Calculated properties

Within DFT-r2SCAN, IrMgSr2O6 [Fm-3m, #225] is found to have a volume of 12.3 Å³ per atom.
Within r²SCAN+rVV10, AgNaTe [Pnma, #62] is found to have a density of 5.80 g/cm³, an energy above competing phases of -44 meV/atom and a cohesive energy of 2.90 eV/atom.
Within DFT-HSE06, PbO [R3, #146] is found to have a theoretical least direct gap of 3.06 eV. Experimentally, PbO (P4/nmm) has a smallest direct gap of 2.84 eV (300 K, optical absorption).
Within DFT-PBE, Ir3CeB2 [P6/mmm, #191] is found to have a theoretical band gap of 0.00 eV. When Ir3CeB2 (phase not stated) is measured, the band gap is 0 eV (a metal, no gap).
Mn2TcC [Pnma, #62] was studied in DFT-r2SCAN, where its theoretical band gap equals 0.00 eV.
Within r²SCAN+U, CoBa2O4 [P-3m1, #164] is found to have a largest atomic moment of 2.98 μB, a magnetisation of 0.00 T and a lead of parallel spins over the best other order of -15 meV per magnetic atom. As measured, CoBa2O4 (P21/c) has an ordered moment of 2.69 μB (for Co, at 5 K, by neutron diffraction, on a single crystal).
TmOBr [P4/nmm, #129] was studied in DFT-r2SCAN, where its density equals 7.19 g/cm³ and its energy above competing phases equals -75 meV/atom.
Fe2SrO2S2 [P-3m1, #164] was studied in DFT-r2SCAN, where its net moment equals 0.00 μB per atom.
Within r²SCAN+U, MoFe5Li4O10 [P-1, #2] is found to have a volume of 9.6 Å³ per atom.
Within r²SCAN+rVV10, FeNaP [P4/nmm, #129] is found to have a theoretical least direct gap of 0.24 eV.
Within DFT-HSE06, CuAlSiSe4 [I-4] is found to have an energy of formation of -0.68 eV per atom.
CsAlTe2 [I4/mcm] was studied in r²SCAN+rVV10, where its energy of formation equals -0.98 eV per atom.